| Formula | Space group | Case | Theory | Remark | Result | expt. |
|---|---|---|---|---|---|---|
| ScMo(BO3)2 | R-3, rhombohedral | - | HSE06 | - | formation energy per atom -2.63 eV/atom | - |
| Ta5W4B2 (tantalum tungsten boride) | Cmmm, orthorhombic | no spin | r²SCAN | - | theoretical energy gap 0.00 eV | - |
| Gd2W3O12 (gadolinium tungsten oxide) | Ia-3d, cubic | - | r²SCAN | - | bulk elastic modulus 30 GPa | - |
| CaC (calcium carbide) | C2/c, monoclinic | - | r²SCAN | - | formation energy per atom -0.19 eV/atom | - |
| KNbS2 (potassium niobium sulfide) | P63/mmc, hexagonal | - | r2SCAN+rVV10, without spin-orbit coupling, averaged at 300 K, over all directions | - | average hole effective mass 0.55 m0 | - |
| cubic BaSnO3 | - | - | HSE06 | - | theoretical smallest valence-to-conduction band separation at the same k-point 2.95 eV; bandgap calculated with spin–orbit coupling (SOC) 2.51 eV | smallest direct gap = 3.57 eV (cubic perovskite, single crystal, 300 K, STEM-EELS), band gap = 3.0 eV |
| V6Si4O17 | P1, triclinic | - | r2SCAN+U | - | theoretical energy gap 1.06 eV | - |
| Pd12O6BrCl11 | C2, monoclinic | - | r²SCAN | - | bulk elastic modulus 55 GPa | - |
| Er-Nb-Ru-Os compound ErNbRuOs | F-43m, cubic | - | r²SCAN | - | bulk elastic modulus 202 GPa | - |
| La2CuScO6 | P21/c | - | r2SCAN+U with independent particles and r2SCAN+U's gap, where absorption reaches 1 per μm | by direct transitions alone, 0.07 eV above the indirect gap | absorption onset (α = 1 μm⁻¹) 1.58 eV | - |
| BeInAlS4 (beryllium indium aluminum sulfide) | I-4, tetragonal | - | r²SCAN | - | formation energy per atom -1.06 eV/atom | - |
| BaSrAuSb (barium strontium gold antimonide) | P4/nmm, tetragonal | carriers: holes | PBEsol, with HSE06's band energies | - | full-matrix-element hole mobility along the axis where it is largest 100 cm2/V·s; μ_h ⊥ c (tetragonal, trigonal or hexagonal) 100 cm2/V·s; μ(m*_DOS/m_0)^(3/2) for holes 190 cm2/V·s; τ_m (holes) 19 fs; absolute value of the Seebeck coefficient S at p = 10¹⁸ cm⁻³ (p-type, same model) 510 μV K⁻¹; valence-band DOS mass m*_DOS based on HSE06 band energies 1.60 m0 | - |
| KTlMoO4 (potassium thallium molybdenum oxide) | C2/m, monoclinic | - | HSE06 | - | theoretical energy gap 4.61 eV | - |
| CaWB4 (calcium tungsten boride) | Pbam, orthorhombic | - | r²SCAN | - | atomic volume 10.5 Å³ per atom | - |
| FeTi6SbO16 | P2 | - | derived from displacements and Berry phases for the dielectric response (r2SCAN+U) | - | lowest polar transverse optical phonon frequency ω_TO 134 cm^-1 | - |
| AsTe2 | C2 | - | HSE06 | - | theoretical energy gap 0.62 eV | - |